Simulation summary

B2BeSe4 (I-4), start: r²SCAN / G0W0 from r2SCAN / minimum direct band gap E_g (G0W0 on r2SCAN) 3.33 eV / E_g,dir − E_g (G0W0 on r2SCAN) 0.00 eV
K2BeGeS4 (I-42m) / G0W0 from r2SCAN / minimum direct band gap E_g (G0W0 on r2SCAN) 4.93 eV / E_g,dir − E_g (G0W0 on r2SCAN) 0.34 eV
chalcopyrite AgGaTe2, start: r²SCAN / G0W0 from r2SCAN / minimum direct band gap E_g (G0W0 on r2SCAN) 1.41 eV / E_g,dir − E_g (G0W0 on r2SCAN) 0.00 eV [experimental value: band gap = 1.36 eV]
CCdILu (P-3m1), start: r²SCAN / G0W0 from r2SCAN / minimum direct band gap E_g (G0W0 on r2SCAN) 2.13 eV / E_g,dir − E_g (G0W0 on r2SCAN) 0.00 eV
H3RbSi (R3m) / G0W0 from r2SCAN / minimum direct band gap E_g (G0W0 on r2SCAN) 5.28 eV / E_g,dir − E_g (G0W0 on r2SCAN) 0.26 eV
I6K2Pt (I4/m), start: r²SCAN / G0W0 from r2SCAN / minimum direct band gap E_g (G0W0 on r2SCAN) 2.06 eV / E_g,dir − E_g (G0W0 on r2SCAN) 0.11 eV [experimental value: I6K2Pt (P4/mnc): optical gap = 1.36 eV (powder)]
CdS5Zn4 (P3m1) / G0W0 from r2SCAN / minimum direct band gap E_g (G0W0 on r2SCAN) 2.91 eV / E_g,dir − E_g (G0W0 on r2SCAN) 0.00 eV [experimental value: CdS5Zn4 (alloy, F-43m): band gap = 3.25 eV (film, 190 nm, optical absorption)]
B2Na3O6Y (P21/c) / G0W0 from r2SCAN / minimum direct band gap E_g (G0W0 on r2SCAN) 6.97 eV / E_g,dir − E_g (G0W0 on r2SCAN) 0.00 eV